DFT results

According to r2SCAN+U, orthorhombic Ni11Zn2O13 in Immm has a mean atomic volume of 9.2 A^3/atom.
According to r²SCAN, rhombohedral ZrCaO3 in R-3 has a mean atomic volume of 13.7 A^3/atom. Experiment gives ZrCaO3 (Pm-3m) a volume of 12.99 Å³/atom (diffraction).